Simulation summary

[WC] ordered Mg0.5Zn0.5Se (P3m1, no. 156), (0001) in-plane biaxial strain of +2%: calculated smallest direct gap = 1.347 eV
[vdW-DF2] Hf2MoN4Nb (I-4m2, no. 119) (remark: doubtful: it includes the strain energy of another functional's geometry): formation energy = -1.3 eV per atom
[PBEsol] antifluorite GeMg2, at p = 3 GPa: lattice constant a = 6.255 Å, density = 3.291 g/cm³, mean distance to the nearest neighbour = 2.708 Å, shortest distance from Mg to its first shell of neighbours = 2.708 Å, longest distance from Mg to its first shell of neighbours = 2.708 Å, change in volume = -4.984 % [experiment: GeMg2 (antifluorite, Fm-3m) at ambient pressure: density 3.08 g/cm³; GeMg2 (fluorite type (C1), Fm-3m) at ambient pressure: a = 6.392 Å]
[PBEsol] InAlP2 (P3m1), -1.5% biaxial strain in the (0001) plane: elastic constant C13 = 46.23 GPa, elastic constant C33 = 164.2 GPa, elastic constant C44 = 29.35 GPa, energy relative to the unstrained cell = 5.392 meV/atom, mean in-plane stress, positive in tension = -2.512 GPa, Poisson's ratio (Hill average) = 0.305
[PBE] B1 CNb: density of states within about 0.4 eV of the Fermi level = 0.358 states/eV per atom
[PBE+D3] GaAl3Sb4 (I-42m): volume = 30 Å³ per atom
[HSE06@PBE] InNaSe2 (R-3m, no. 166), (0001)-plane biaxial strain: -3.6%, cell clamped out of plane: calculated band gap = 1.7 eV
[LDA] D019 SnTi3: volume = 17 Å³ per atom
[PBEsol] hcp Sc (P63/mmc), -4.5% uniaxial strain along [0001]: volume = 23 Å³ per atom [experiment: unstrained Sc (P63/mmc): volume 24.97 Å³/atom (diffraction)]
[LDA] graphite (C) (P63/mmc, no. 194): volume = 9 Å³ per atom [experiment: volume 8.82 Å³/atom (diffraction)]
[PET-OMAD-S (machine-learned potential)] BeS2Zn (P3m1, no. 156), uniaxially strained by +2% along [0001]: mean lattice thermal conductivity at 300 K = 30.56 W/(m K), lattice thermal conductivity across the c axis at 300 K = 33.22 W/(m K), lattice thermal conductivity along the c axis at 300 K = 25.25 W/(m K), mean lattice thermal conductivity at 300 K with a single isotope of each element = 33.00 W/(m K)
[PET-MAD-S 1.6 (machine-learned potential)] Sb2Sn2Sr (P-3m1, no. 164): formation energy = -0.3 eV per atom